DFT results

SrCoRh₄P₂ [Immm] was studied in PET-OMat-S (machine-learned potential), where its bulk modulus B_0 equals 147 GPa. LaPbSbO₆ [P312] was studied in r2SCAN, where its calculated widest gap in the density of states around E_F equals 2.726 eV and its calculated occupied-unoccupied gap equals 2.726 eV. Within r2SCAN, a neutral hafnium monovacancy (VHf) (site 1 of 4) in Hf₄Zr₃C₂N₅ [P1] (42 atoms/cell) is found to have a density of states within about 0.4 eV of the Fermi energy of 0.213 states/eV per atom. Within r2SCAN+rVV10, Ti₄MoNi [P4/mmm] is found to have a volume per atom of 15.2 Å^3/atom. La substituting for Sr in BaSrSnO4 [Cmcm] (1 in 6) was studied in PET-OMat-S (machine-learned potential), where its substitution energy equals -1.31 eV. Sc₃Hf₉Al₂₂Ga₂ [P1] (far configuration) was studied in PBEsol (remark: doubtful: the reference from which the result counts may be unsound), where its energy of the pair relative to the two isolated defects equals -0.071 eV. Fe substituting for Zn in Zn2SiO4 [I-42d] (1 in 12) was studied in PBEsol+DMFT, where its maximum PM-phase persistent d-shell moment equals 3.867 μB and its largest instantaneous d-electron local moment equals 3.885 μB. CdHg₃S₄ [Pm3̄m] was studied in PBEsol (remark: doubtful), where its k at 589 nm equals 0.545. MnAuSb [F4̄3m] was studied in PBEsol, where its density of states within about 0.4 eV of the Fermi energy equals 0.612 states/eV per atom, its spin polarisation in the vicinity of the Fermi level equals -55.82 %, its highest spin magnetic moment among all atomic sites equals 4.086 μB, its E_MAE (easy axis > 0) equals 0.000 meV atom⁻¹, its volumetric magnetocrystalline anisotropy K_mc (positive for easy axis, negative for easy plane) equals 0.000 MJ/m³ and its atomic orbital magnetic moment (most magnetic element) equals 0.020 μB. Measurements on MnAuSb (F-43m) find an ordered moment of 4.2 μB (for Mn). The (100) facet of Pt₅Cu₂Ga [Pbam] (13.4 Å thick film) was studied in PET-OMAD-S (machine-learned potential), where its surface energy γ equals 2.01 J/m^2. YRh2Bi2 [Pmmn] was studied in PBEsol, where its ΔH_f equals -0.49 eV/atom. Within HSE12s, the (110) facet of ScNbO₄ [C2/m] (11.1 Å thick film) (remark: doubtful: it includes the strain energy of another functional's geometry) is found to have a surface energy γ of 0.77 J/m^2.